DFT results

## zinc-blende GaN
LDA results
calculated band gap: 2.02 eV
measured: band gap = 3.3 eV (cubic)

## MgGeN2 (R-3m)
PBEsol results
remark: without LO-TO splitting
highest zone-center phonon frequency: 670 cm-1

## Rb (Im-3m), +1.6% biaxial strain in the (111) plane
PBEsol results
resistivity times mean free path, ρλ (in the basal plane): 25.19 10⁻¹⁶ Ω m²
resistivity times mean free path, ρλ (along c): 25.34 10⁻¹⁶ Ω m²
energy relative to the unstrained cell: 0.739 meV/atom
mean in-plane stress, positive in tension: 0.089 GPa

## 3R-CaSi$_2$ (R-3m)
PET-OMat-S (machine-learned potential) results
volume: 22.6 Å³/atom
measured: CaSi2 (P-3m1): volume = 22.25 Å³/atom (diffraction)

## rock-salt SrS, +1.5% biaxial strain in the (001) plane
SevenNet-0 (machine-learned potential) results
energy relative to the unstrained cell: 4.122 meV/atom
mean in-plane stress, positive in tension: 1.516 GPa

## AuCu3-type ScIn$_3$
PBEsol results
density of states within about 0.2 eV of the Fermi level: 0.491 states/eV per atom
shear modulus (Hill average): 26.85 GPa
Young's modulus (Hill average): 70.86 GPa
elastic constant C11: 102.4 GPa
elastic constant C12: 46.88 GPa
elastic constant C44: 26.28 GPa

## dolomite-type MgB$_2$SnO$_6$
PBEsol results
elastic constant C33: 189.3 GPa
elastic constant C44: 68.78 GPa
Poisson's ratio (Hill average): 0.259
longitudinal speed of sound in a polycrystal: 7.595 km/s
transverse speed of sound in a polycrystal: 4.330 km/s
elastic Debye temperature: 673.7 K

## NbMoCSi (P3m1)
PBEsol results
volume: 13.0 Å³/atom